{"formula": "Zr2CrMnFe2", "sg": "Cmcm", "xc": "PET-OMat-S (machine-learned potential)", "volume [Å³ per atom]": 15}
{"formula": "Hg4SSe2Te", "sg": "I-42m", "xc": "r²SCAN", "volume [Å³ per atom]": 30}
{"formula": "RbLi3Ta4O12", "sg": "Im-3", "xc": "PBEsol", "volume [Å³ per atom]": 11}
{"formula": "Al", "sg": "R-3m", "xc": "PET-OMAD-S (machine-learned potential)", "volume [Å³ per atom]": 16, "lab value": "Al (Fm-3m): volume 16.41 Å³/atom (diffraction)"}
{"formula": "Au4B4TeSSe6", "sg": "P1", "xc": "PET-OMAD-S (machine-learned potential)", "volume [Å³ per atom]": 18}
{"formula": "Zn2Ge2PAs3", "sg": "P1", "case": "+2% uniaxial strain along [100]", "xc": "r²SCAN", "volume [Å³ per atom]": 22}
{"formula": "TiCo7", "sg": "P-6m2", "xc": "SevenNet-0 (machine-learned potential)", "volume [Å³ per atom]": 11}
{"formula": "BaCu2Se2", "sg": "Pnma", "case": "-1.5% biaxial strain in the (001) plane", "xc": "PBEsol", "volume [Å³ per atom]": 20, "lab value": "unstrained BaCu2Se2 (Pnma): volume 21.78 Å³/atom (diffraction)"}